Simulation summary

| Formula | Space group | Case | Functional | Remark | Result | observed |
|---|---|---|---|---|---|---|
| LiAlBr4 | P-4m2 | - | revPBE+D3(BJ) | - | volume per atom 24.1 Å³/atom | - |
| WSe2 | - | sheet, on the lattice of WS2 | revPBE | - | valence band maximum below the vacuum level 4.85 eV | - |
| Li1 Nb1 O2 S1 | Cc | - | DFT-PBE | doubtful | orientationally averaged effective hole mass (harmonic average) 1.067 m0 | - |
| MgCd4O5 | P63mc | +3.6% shear strain between [11-20] and [0001] | DFT-PBE | doubtful: so small a gap may close between the k-points | calculated band gap 0.07 eV | - |
| B4N3P | Cm | -0.75% biaxial strain in the (001) plane | DFT-PBEsol | - | ε<sub>s</sub> 9.0 | - |
| LiCH3O3 | Pna21 | at 1 GPa | r²SCAN+D3(BJ) | - | unit-cell parameter a 9.835 Å; unit-cell parameter c 4.747 Å; ρ 1.646 g/cm^3; average distance from each atom to its closest neighbor 1.195 Å; shortest center-to-vertex distance in the O coordination polyhedron 0.981 Å; longest O bond length in the first coordination shell 1.258 Å | LiCH3O3 (Pna21): a = 9.974, b = 6.41, c = 4.833 Å (single crystal, 110 K, high-resolution single-crystal X-ray diffraction, on the paper's own axes) |
| As1 Nb2 P1 | Pc | under uniaxial strain of -1% in the [100] direction | DFT-r2SCAN | - | volume per atom 16.7 Å³/atom | - |
| Ag2SnBr6 | Fm-3m | - | DFT (LDA) | without LO-TO splitting | highest optical phonon frequency at Γ 240 cm⁻¹ | - |